Simulation summary

| Compound | Space group | Case | Method | Remark | ω_max(Γ) [1/cm] | expt. |
|---|---|---|---|---|---|---|
| CaZnP | C2/m | +3% uniaxial strain along [010], other dimensions held | DFT-HSE06 | without LO-TO splitting | 280 | - |
| Cu4CaSb2 | R-3m, no. 166 | - | DFT-PBEsol | without LO-TO splitting | 203 | - |
| Ti2TaBi | P4/mmm | - | DFT-HSE06 | without LO-TO splitting | 252 | - |
| Ga4V2Hf | I4/mmm, no. 139 | - | DFT-r2SCAN | without LO-TO splitting | 308 | - |
| NaLi2MoF6 | R-3 | -3% uniaxial strain along [0001] | MACE-MPA-0 (machine-learned potential) | without LO-TO splitting | 503 | - |
| Zn3S2Te | Imm2, no. 44 | - | DFT-r2SCAN | without LO-TO splitting | 315 | - |
| VKCl6 | F-43m, no. 216 | - | DFT-r2SCAN | without LO-TO splitting | 351 | - |
| Mg3BN3 (magnesium boron nitride) | P4/mmm, no. 123 | +2% uniaxial strain along [001], other dimensions held | PET-OMAD-S (machine-learned potential) | without LO-TO splitting | 1716 | - |
| InY5N6 | P2/m, no. 10 | +1.6% biaxial strain in the (010) plane | DFT-PBEsol | without LO-TO splitting | 551 | - |
| AlInScN3 | P3m1, no. 156 | - | PET-OMat-S (machine-learned potential) | without LO-TO splitting | 644 | - |
| TiAgZnIn | P4mm | - | DFT-PBEsol | without LO-TO splitting | 229 | - |
| AlCuRu2 | P4mm, no. 99 | - | DFT-HSE06 | without LO-TO splitting | 329 | - |
| ordered Si0.5Sn0.5 | Cm, no. 8 | - | GFN1-xTB (tight binding) | without LO-TO splitting | 473 | - |
| Al3NAs2 | P3m1 | - | DFT-r2SCAN | without LO-TO splitting | 729 | - |
| Nb2Mo4IrAl | Pm | - | DFT-PBEsol | without LO-TO splitting | 332 | - |
| GeSi10C | P3m1, no. 156 | +1.5% biaxial strain in the (11-20) plane, other dimensions held | DFT-r2SCAN | without LO-TO splitting | 716 | - |
| InPd3Mg4 | P4/mmm, no. 123 | - | DFT-PBEsol | without LO-TO splitting | 293 | - |
| ZnCaBr2 | R-3m, no. 166 | - | DFT-PBEsol | without LO-TO splitting | 242 | - |
| IrCu3 | Pmm2 | - | PET-MAD-S 1.6 (machine-learned potential) | without LO-TO splitting | 256 | - |
| LiC2O2 | C2/m, no. 12 | +1% biaxial strain in the (010) plane | HISS | without LO-TO splitting | 1955 | - |
| MgSrO2 | P4/mmm, no. 123 | - | DFT-PBEsol | without LO-TO splitting | 477 | - |
| MoHfSi4C6 | Pmm2, no. 25 | - | DFT-r2SCAN | without LO-TO splitting | 869 | - |
| Mg5CaAs4 | P-3m1, no. 164 | -1.5% biaxial strain in the (10-10) plane | DFT-PBEsol | without LO-TO splitting | 286 | - |
| InAl3P3Bi | P3m1, no. 156 | at 4.5 GPa | DFT-HSE06 | without LO-TO splitting | 479 | - |
| C15 ZrCr2 | Fd-3m | - | DFT-r2SCAN | without LO-TO splitting | 329 | - |
| ScBi2SbS6 | P1 | +2.4% uniaxial strain along [001] | DFT-r2SCAN | without LO-TO splitting | 354 | - |
| VCu2MgTe4 | I-42m, no. 121 | on the lattice of MgCu2SnTe4 | PET-OMat-S (machine-learned potential) | without LO-TO splitting | 251 | - |
| ordered Mg0.25Hg0.75S0.5Te0.5 | Amm2, no. 38 | - | PBEsol+D3(BJ) | without LO-TO splitting | 333 | - |
| A7 P | R-3m | - | PET-OMAD-S (machine-learned potential) | without LO-TO splitting | 307 | P (orthorhombic A17 black phosphorus, Cmce): highest zone-centre phonon = 467 cm⁻¹ (Raman) |
| AlWTi | I4mm, no. 107 | - | DFT-PBEsol | without LO-TO splitting | 341 | - |
| GaRhSr | P4/nmm, no. 129 | -1.5% biaxial strain in the (001) plane | MACE-MPA-0 (machine-learned potential) | without LO-TO splitting | 213 | - |
| InAl2As3 | I-4m2 | - | GFN1-xTB (tight binding) | doubtful: it relaxed to a cell whose proportions differ from the given one's by over 8%; without LO-TO splitting | 350 | - |